compound & symmetry & case & method & remark & V/N [Å^3/atom] & experimental value \\
\hline
La3Bi6SbAs2 & C2/m & - & r²SCAN & - & 29.2 & - \\
GaInCdSe2Te2 & C2, #5 & -2.4% uniaxial deformation along [001] & r²SCAN & - & 31.2 & - \\
Cu3ZnO4 & Pmm2, #25 & - & rVV10 & doubtful & 11.3 & - \\
NbAlCa2O6 & Fm-3m, #225 & - & r2SCAN+D3(BJ)-ATM & - & 11.2 & - \\
Sn2YCa & P4/mmm, #123 & - & MACE-MPA-0 (machine-learned potential) & - & 27.5 & - \\
BSiGeP & Cc, #9 & - & MACE-MPA-0 (machine-learned potential) & - & 15.9 & - \\
AlHfC2 & P4/mmm, #123 & -2.4% uniaxial deformation along [001] & vdW-DF-cx & - & 11.2 & - \\
FeYSi2 & C2/m, #12 & - & r²SCAN & - & 16.2 & - \\
Ni3Au3Pd2 & C222 & - & PBEsol & - & 14.0 & - \\
Sn2GeSi & Pmm2, #25 & at p = 0.5 GPa & r²SCAN & - & 27.6 & - \\
GaPt2Sr2 & C2/m, #12 & - & HISS & - & 23.9 & - \\
KCsGeCl6 & F-43m, #216 & - & r²SCAN & - & 28.5 & - \\
SbB3As4 & P-4m2, #115 & - & PBEsol & - & 16.9 & - \\
Cu2MgSiSeTe3 & Cm, #8 & (001) in-plane biaxial strain of +2.25% & BLYP & - & 29.3 & - \\
famatinite (Cu3SbS4) & - & +2% uniaxial deformation along [100] & AM05 & - & 19.5 & unstrained Cu3SbS4 (I-42m): volume = 19.55 Å³/atom (diffraction) \\
Pb4CaS5 & Immm, #71 & - & r²SCAN & - & 26.0 & - \\